First-principles data

| crystal | space group | case | experimental value | functional | remark | calculated band gap [eV] |
|---|---|---|---|---|---|---|
| alpha-AgGaO2 | - | -3% biaxial strain in the (0001) plane, other dimensions held | unstrained AgGaO2 (R-3m): optical gap = 2.4 eV (powder, optical onset) | DD-r2SCANH | - | 2.38 |
| cubic Nb2CrRu | Fm-3m | - | - | r2SCAN-L | - | 0.00 |
| monoclinic In3GaAlP5 | Cm | at 4 GPa | - | HSE06 | - | 2.08 |
| orthorhombic MgMn2O3 | Immm | - | - | r2SCAN+rVV10 | not the ground state | 0.48 |
| trigonal Ti2Hf3WC3 | P3m1 | - | - | r2SCAN | - | 0.00 |
| trigonal Al5InAs6 | P-31m | - | - | BEEF-vdW | - | 0.00 |
| LiCa2BiO | P4/mmm | - | - | r2SCAN50 | - | 3.09 |
| KLiTe | P-6m2 | - | - | r2SCAN | - | 2.61 |